When GdTaO4 (C2/c) is measured, the saturation moment per atom is 1.147 μB (powder, saturating magnetisation at 2 K and 9 T). With DFT (PBEsol), we obtain for M'-type GdTaO4 a magnetic moment of 1.17 Bohr magnetons per atom.